Computed values

UCu2P2O10 in C2/m
functional: PET-OMat-S (machine-learned potential)
bulk modulus K: 91 GPa

Bi-IV in Cmce, -2% uniaxial strain along [010]
functional: HSE06 hybrid DFT
DOS within ~0.2 eV of EF: 0.480 states/eV per atom
uniaxial stress (+ tensile, − compressive): -0.792 GPa

CuAlSSe in I212121, +2% biaxial strain in the (010) plane
functional: r2SCAN meta-GGA
E(ε) − E(0): 4.568 meV per atom
mean in-plane normal stress in the tension-positive convention: 1.856 GPa

C2H12Al2N2 in P21/c
functional: HSE06+D3(BJ)
theoretical band gap: 5.81 eV

BiVCl6 in R-3, -1% uniaxial strain along [0001]
functional: r2SCAN meta-GGA
mean transverse strain ε_trans: 0.382 %

Hf4ZrSnN8 in Amm2, +2.4% uniaxial strain along [010], other dimensions held
functional: r2SCAN meta-GGA
uniaxial stress (+ tensile, − compressive): 12.95 GPa

Ag2LiSbTe4 in I-42m
functional: HSE06 hybrid DFT
theoretical lowest direct band-gap energy E_dir: 0.801 eV

LaCoIn5 in P4/mmm
functional: r2SCAN meta-GGA
lattice constant a: 4.638 Å
lattice parameter c: 7.633 Å
ρ: 7.807 g/cm³
mean nearest-neighbor separation: 2.882 Å
minimum first-shell coordination distance d_min of Co: 2.723 Å
maximum first-shell Co–neighbour separation r_max: 2.723 Å
measured: a = 4.64 Å (single crystal, single-crystal X-ray diffraction)

RbBaHgBi in F-43m
functional: PET-MAD-S 1.6 (machine-learned potential)
min. optical phonon freq. at Γ (imag. as negative): 31.89 cm-1

YGaBr6 in Fm-3m
functional: DFT (PBEsol)
min. optical phonon freq. at Γ (imag. as negative): -43.98 cm-1

Sr2TaNbO7 in Amm2
functional: DFT (PBEsol)
volume per atom: 13.9 Å³ per atom

PdSi in Pm-3m
functional: r2SCAN meta-GGA
bulk modulus K: 162 GPa

cubic CdS in F-43m, +3% uniaxial strain along [110]
functional: r2SCAN meta-GGA
reciprocal of the direction-averaged inverse hole effective mass: 0.370 m_0
E(ε) − E(0): 3.318 meV per atom
uniaxial stress (+ tensile, − compressive): 1.399 GPa
measured: unstrained CdS (P63mc): hole mass = 0.8 m_e (300 K)

Y3Au4As4 in Immm
functional: PET-OMat-S (machine-learned potential)
volume per atom: 21.9 Å³ per atom

Sn4ZnSeTe4 in R3m
functional: DFT (PBEsol)
ρ: 6.597 g/cm³
mean nearest-neighbor separation: 2.977 Å
lattice constant a: 4.322 Å
lattice parameter c: 52.73 Å
average distance from the Sn site to its 6 nearest neighbors: 3.106 Å

Y4Sb3S in Pmm2, on the lattice of Y4Sb3Se
functional: HSE06 hybrid DFT
DOS within ~0.2 eV of EF: 0.258 states/eV per atom

Ti4AuIn3 in P4/mmm
functional: SevenNet-l3i5 (machine-learned potential)
ΔEf: -0.25 eV/atom

alpha-TeO2 in P41212, +1% biaxial strain in the (001) plane
functional: DFT (PBEsol)
photon energy at which the absorption coefficient reaches 10 μm⁻¹: 3.044 eV
reflectivity at 589 nm: 22.23 %
index of refraction n for 589 nm light: 2.785
k at 589 nm: 0.000
index of refraction n for 193 nm light: 2.047
k at 193 nm: 1.559
measured: unstrained TeO2 (P41212): refractive index = 2.35

Cs2HfBr5I in I4mm
functional: SCAN
remark: doubtful: it includes the strain energy of another functional's geometry
ΔEf: -1.96 eV/atom

NbCoPtAl in F-43m
functional: MACE-MPA-0 (machine-learned potential)
ΔEf: -0.46 eV/atom

Sr2NiCuAs2 in P-6m2
functional: DFT-LDA
volume per atom: 20.5 Å³ per atom

PbMg3SeTe3 in Pmm2
functional: PBEsol+D3(BJ)
conduction-band effective mass: 0.48 m_0

Hf4MnFe3 in P4/mmm
functional: PET-OMat-S (machine-learned potential)
elastic constant C44: 59.27 GPa
polycrystalline Poisson's ratio ν (Hill average): 0.296
vL (polycrystal): 4.639 km/s
aggregate shear-wave velocity VS: 2.495 km/s
Debye temperature (elastic): 333.1 K

ZrMnNi2 in Pmmm
functional: DFT (PBEsol)
remark: not the ground state
ρ: 8.296 g/cm³
mean nearest-neighbor separation: 2.633 Å
lattice constant a: 3.645 Å
b-axis length: 3.802 Å
lattice parameter c: 3.807 Å
average distance from the Ni site to its 12 nearest neighbors: 2.653 Å